AlB$_4$N$_5$ [R3m]
functional: r2SCANh
computed E$_g$: 4.22 eV

NbO$_4$Ti [I$\bar{4}$m2], uniaxial ε_[001] = +2%, ε$_⊥$ = 0
functional: DFT-HSE06
magnetization M: 0.16 Bohr magnetons per atom

Br$_3$FH$_2$Sc$_2$ [P3m1]
functional: rVV10
remark: doubtful
electron effective mass: 3.19 m₀

Ca$_2$F$_2$S [P$\bar{3}$m1], strained +1.5% in shear between [0001] and [1$\bar{1}$00]
functional: DFT-r2SCAN
remark: without LO-TO splitting
maximum zone-center phonon frequency (no LO-TO splitting): 332 cm^-1

In$_2$O$_3$ [Pbcn], (010) plane strained biaxially by -3%
functional: optB88-vdW
computed lowest direct bandgap: 1.143 eV
expt.: unstrained In2O3 (Ia-3): band gap = 2.95 eV (ceramic, diffuse reflectance)

Al$_2$GaInN$_4$ [P$\bar{4}$2m]
functional: DFT-r2SCAN
lowest q = 0 optical phonon frequency ν$_{opt}$ (minus sign if imaginary): 153.6 cm^-1
lattice thermal conductivity at 300 K, averaged over x, y and z: 91.37 W/(m·K)
lattice thermal conductivity perpendicular to the c axis at 300 K: 99.47 W/(m·K)
lattice thermal conductivity parallel to c (300 K): 75.18 W/(m·K)
lattice thermal conductivity (κ$_{xx}$ + κ$_{yy}$ + κ$_{zz}$)/3 at 300 K with one isotope per element: 93.26 W/(m·K)

NbV [Cmmm]
functional: N12-SX
density of states within about 0.2 eV of the Fermi energy: 1.100 states/eV per atom
avg. Fermi velocity v$_F$: 5.920 10⁵ m/s

PdSi$_2$V$_2$ [Immm]
functional: DFT-PBEsol
density of states within about 0.2 eV of the Fermi energy: 0.694 states/eV per atom
Voigt–Reuss–Hill shear modulus: 76.20 GPa
VRH-averaged elastic modulus E: 202.1 GPa
ν (Hill average): 0.326
polycrystalline longitudinal sound velocity: 6.724 km/s
transverse wave speed c$_T$ in a polycrystalline solid: 3.417 km/s

C$_3$In$_2$N$_6$ [C2/m]
functional: DFT-HSE06
cell parameter a: 13.48 Å
unit-cell parameter b: 3.662 Å
lattice parameter c: 5.203 Å
volumetric mass density: 4.524 g/cm³
average nearest-neighbor distance: 1.382 Å
lattice angle β of the conventional cell: 88.81 deg

CoO$_2$Pb$_2$Se$_2$Zn [P3m1]
functional: PBEsol+SOC
remark: not the ground state
largest on-site spin moment: 2.253 μB
largest single-atom μ$_{orb}$ (magnitude): 0.146 μB

AgCuLaY [P4mm]
functional: PET-MAD-S 1.6 (machine-learned potential)
cell volume per atom: 23.7 Å^3/atom

Sr2Fe2OS2Cl2 [I4/mmm]
functional: DFT-r2SCAN
heat of formation: -1.72 eV per atom